According to r2SCAN, SnNb<sub>6</sub>S<sub>8</sub> in P-3, no. 147 has a N(E) within ~0.4 eV of E<sub>F</sub> of 0.244 states/eV per atom.

At the BEEF-vdW level, InSeF in C2/m (remark: doubtful: it includes the strain energy of another functional's geometry) shows a formation energy of -1.4 eV/atom.

According to PBEsol, the (100) surface of CaCuAl in Pnma (3.5 Å film) (remark: doubtful) has a N(E) within ~0.2 eV of E<sub>F</sub> of 0.614 states/eV per atom.

According to PBEsol, BiCu<sub>3</sub>Ba<sub>2</sub>O<sub>6</sub> in P4/mmm, no. 123 has a N(E) within ~0.4 eV of E<sub>F</sub> of 0.463 states/eV per atom, a Hill-averaged shear modulus G<sub>H</sub> of 39.07 GPa, an aggregate Young's modulus Y (VRH) of 103.2 GPa, a single-crystal elastic constant C11 of 193.7 GPa, a single-crystal elastic constant C12 of 97.03 GPa and a single-crystal elastic constant C13 of 51.52 GPa.

According to r2SCAN, the (100) surface of CaMnFeSi2 in I-4m2 (3.8 Å film) has an electron work function of 3.7 eV.

At the PET-OMat-S (machine-learned potential) level, Ni<sub>8</sub>Y<sub>2</sub>SiGe in Immm, no. 71 shows a volume per atom of 14 A^3/atom.

At the HSE06 level, Na substituting for Al (4-fold site) in Ca2Al2O5 in Ima2 (1 in 8) shows a calculated widest DOS gap near the Fermi level E<sub>F</sub> of 3.296 eV, a calculated energy separation between the highest filled and lowest empty states of 1.263 eV and a maximum spin magnetic moment on a single atom of 0.622 μB.

At the PBEsol level, a neutral missing zinc atom (VZn) (site 1 of 3) in Zn<sub>3</sub>HgCd<sub>3</sub>S<sub>7</sub> in R3m, no. 160 (42-atom supercell, elemental reference states) (remark: doubtful) shows a ΔE<sub>f</sub> of 4.0 eV.

At the BLYP level, FeMnSc<sub>2</sub>CGe<sub>2</sub> in Cm, no. 8 shows a total magnetic moment per atom of 0.2 μB per atom.

According to r2SCAN, the (100) surface of Ir<sub>4</sub>Ru<sub>5</sub> in I4/mmm, no. 139 (4.0-Å-thick slab) has an electron work function of 4.4 eV.

At the r2SCAN level, the (100) surface of Pd<sub>2</sub>Pt<sub>5</sub>Fe<sub>5</sub> in C2/m, no. 12 (18.1-Å-thick slab) (remark: doubtful: it includes the strain energy of another functional's geometry) shows a surface energy σ of 2.1 J/m^2.

According to r2SCAN, Ga<sub>3</sub>Pt<sub>2</sub>Rh<sub>10</sub>La<sub>6</sub>As<sub>9</sub> in C2, no. 5 (dopant pair: middle) (remark: doubtful: the cells may differ in a second way, such as a distortion that only some of them made, so their differences needn't come from the stated change) has a pair interaction energy E<sub>int</sub> (negative values indicate attraction) of -0.251 eV.

According to PET-MAD-S 1.6 (machine-learned potential), ZnZr<sub>4</sub>Sb in P4/mcc, no. 124 has a formation energy of -0.4 eV/atom.

According to PBEsol, a slab model of the (010) surface of Sr<sub>5</sub>Si<sub>4</sub> (roughly 7 Å in thickness, outermost Sr sites occupied by Ca) has a N(E) within ~0.2 eV of E<sub>F</sub> of 0.673 states/eV per atom.

At the r2SCAN level, Be<sub>3</sub>MgC<sub>4</sub>N<sub>8</sub> in I222, no. 23 shows a CBM effective mass of 0.68 m_e.

At the HLE17 level, PtCo in P4/nmm, no. 129 shows a N(E) within ~0.2 eV of E<sub>F</sub> of 1.092 states/eV per atom, a mean Fermi speed of 3.275 10⁵ m/s, a degree of spin polarisation around E<sub>F</sub> of -73.53 % and a maximum spin magnetic moment on a single atom of 1.931 μB. Experimentally, PtCo (P4/mmm) has an ordered moment of 1.7 μB (for Co, on a powder).

At the r2SCAN level, an aluminum-on-gallium substitution (AlGa) in GaFeHf<sub>4</sub> in P4/mcc, no. 124 (on 1 of 4 sublattice sites) shows an energy of substitution of 0.4 eV.

At the rVV10 level, a neutral missing bismuth atom (VBi) (site 1 of 2) in Bi<sub>4</sub>InSe<sub>7</sub> in P-3m1, no. 164 (simulation box of 36 atoms) (remark: doubtful: the average over energy may be far from the value at the Fermi level itself, and can even change the other way) shows a N(E) within ~0.4 eV of E<sub>F</sub> of 0.193 states/eV per atom.

According to r2SCAN, a neutral missing bromine atom (VBr) in SnInYBr<sub>6</sub> in P312, no. 149 (simulation box of 27 atoms) has a total magnetic moment per cell of 1 μB and a maximum spin magnetic moment on a single atom of 0.309 μB.

At the r2SCAN level, K3RbGe2I8 in Amm2 shows a volume per atom of 44 A^3/atom.

According to PBEsol, the (110) surface of PbSr<sub>3</sub>Te<sub>4</sub> in P4/mmm, no. 123 (9.8-Å-thick slab) has an electron affinity (EA) of 3.1 eV.

According to HSE06, neutral tin on the molybdenum site (SnMo) (site 2 of 2) in SnMo<sub>2</sub>Se<sub>6</sub> in Cm, no. 8 (simulation box of 27 atoms) (remark: doubtful: the cells may differ in a second way, such as a distortion that only some of them made, so their differences needn't come from the stated change) has a N(E) within ~0.4 eV of E<sub>F</sub> of 0.088 states/eV per atom.

At the PBEsol level, a tantalum-on-titanium substitution (TaTi) (next to 12 Ti) in ZnTi<sub>4</sub> in I4/mmm, no. 139 (on 1 of 20 sublattice sites) shows a N(E) within ~0.4 eV of E<sub>F</sub> of 1.211 states/eV per atom.

According to HSEsol, Al<sub>2</sub>GaIn<sub>4</sub>As<sub>7</sub> in R3m, no. 160 has a calculated widest DOS gap near the Fermi level E<sub>F</sub> of 0.616 eV and a calculated energy separation between the highest filled and lowest empty states of 0.616 eV.

According to r2SCAN, CdKFr2F6 in I4/m, No. 87 has a N(E) within ~0.4 eV of E<sub>F</sub> of 0.569 states/eV per atom.

At the PBEsol level, an aluminum-on-silicon substitution (AlSi) in In<sub>2</sub>Ag<sub>2</sub>SiS<sub>6</sub> in Cc, no. 9 (on 1 of 4 sublattice sites) shows an energy of substitution of 0.3 eV.

According to HSE06, the (001) surface of AlIn<sub>6</sub>Mg<sub>5</sub> in Immm, no. 71 (6.8-Å-thick slab) has a N(E) within ~0.2 eV of E<sub>F</sub> of 0.501 states/eV per atom.

At the HSE06 level, InSc<sub>2</sub>N<sub>3</sub> in Cmcm, no. 63 shows a calculated minimum vertical band gap of 2.045 eV.

At the LDA level, a slab model of the (0001) surface of Nb<sub>5</sub>Ta<sub>2</sub> (approx. thickness: 13 Å, orientation: {111} (parent cubic basis), substitution: Mo for outermost Ta) shows an electron work function of 4.4 eV.

At the PBEsol level, a neutral Ga vacancy in Y2GaSnGe in P21/m (30-atom cell, from the pure elements) shows a ΔE<sub>f</sub> of 1.2 eV.

According to HSE06, a neutral Al vacancy (next to 12 Al) in CoCuAl4 in P3m1 (24-atom cell, from the pure elements) (remark: doubtful: it includes the strain energy of another functional's geometry) has a ΔE<sub>f</sub> of 0.5 eV.

At the HSE06 level, a molybdenum-on-tantalum substitution (MoTa) in monoclinic TaInO<sub>4</sub> (on 1 of 4 sublattice sites) shows a lattice constant a of 4.842 angstrom, a b-axis length of 5.794 angstrom, a c-axis length of 5.133 angstrom, an average bond length at the dopant site (6 nearest neighbors) of 1.976 angstrom and a volumetric strain based on volume per atom of -0.567 %.